Simulation summary

When a free-standing 2D crystal of NbS7SeW3 (space group Cm) (layer count 1) is calculated with r2SCAN+D3(BJ), the cleavage energy Ecl is 0.48 J m-2.
When a (100)-oriented Fe5Ga surface (space group C2/m) (13.8 Å thick film) is calculated with hybrid DFT (HSE06), the work function Φ is 3.84 eV.
We ran DFT-LDA on Pb3S2Se (space group Immm) (remark: doubtful: it includes the strain energy of another functional's geometry) and found that its formation energy per atom is -0.58 eV/atom.
In the lab, FeSi2 (Cmce) shows a work function of 4.7 eV (film, ultraviolet photoelectron spectroscopy). We ran DFT (PBEsol) on a (110)-oriented gamma-iron disilicide surface (3.8 Å thick film) and found that its work function Φ is 4.78 eV.
When a neutral Ga vacancy (3-fold site) in Ga2Al4N3P3 (space group P3m1) (48-atom cell) is calculated with r2SCAN+D3(BJ) (remark: doubtful: the moment doesn't fit the electron count, so bands are partly filled on this k-mesh), the total spin moment per cell is 2 μB and the highest spin magnetic moment among all atomic sites is 0.526 μB.
We ran r2SCAN+rVV10 on I substituting for Se in CdSeTe5Zn5 (space group P3m1) (site fraction 1/4) (remark: doubtful: it includes the strain energy of another functional's geometry) and found that its substitutional energy is 1.56 eV.
We ran DFT (r2SCAN) on a (110)-oriented Ba4I4Te surface (space group C2/m) (9.2 Å thick film) and found that its surface energy σ is 0.39 J m-2.
We ran DFT (r2SCAN) on a (010)-oriented Nb4Ni surface (space group Fmmm) (4.3 Å thick film) and found that its average nearest-neighbor distance is 2.626 Å, its film thickness measured between the outermost atomic centers is 2.172 Å and its shortest nearest-neighbor distance is 2.305 Å.
We ran DFT (PBEsol) on a neutral Al monovacancy (next to 6 Al, 6 Pt and 1 Rh) in Al4Pt3Rh (space group R3) (32-atom supercell, referenced to the pure elements) and found that its energy of formation is 3.06 eV.
We ran PET-OMat-S (machine-learned potential) on A15 SiTa3 (space group Pm-3n) and found that its Voigt–Reuss–Hill shear modulus is 80.14 GPa, its VRH Young's modulus is 211.4 GPa, its elastic stiffness c11 is 312.0 GPa, its elastic stiffness c12 is 136.4 GPa, its elastic stiffness c44 is 75.39 GPa and its Poisson's ratio νH in the Hill approximation is 0.319.
When SnGe14C (space group P3m1) is calculated with hybrid DFT (HSE06), the density of states N(E) averaged over approximately EF ± 0.4 eV is 0.043 states/eV per atom.
We ran HISS on a free-standing 2D crystal of Br4MgPb (space group P2/m) (number of layers: 2) and found that its CBM effective mass is 0.38 m_e.
When MoRu2Si (space group P4/mmm) is calculated with DFT (PBEsol), the density of states N(E) averaged over approximately EF ± 0.4 eV is 0.613 states/eV per atom.
We ran DFT (PBEsol) on a (11-20)-oriented F6FrOs surface (space group R-3) (8.1 Å thick film) and found that its highest spin magnetic moment among all atomic sites is 1.569 μB.
We ran DFT (PBEsol) on CGe2LaTa2 (space group P4/mmm) and found that its cell volume per atom is 17.8 Å^3/atom.
When FeCoN2 (space group P-4m2) is calculated with DFT (PBEsol), the cell volume per atom is 9.2 Å^3/atom.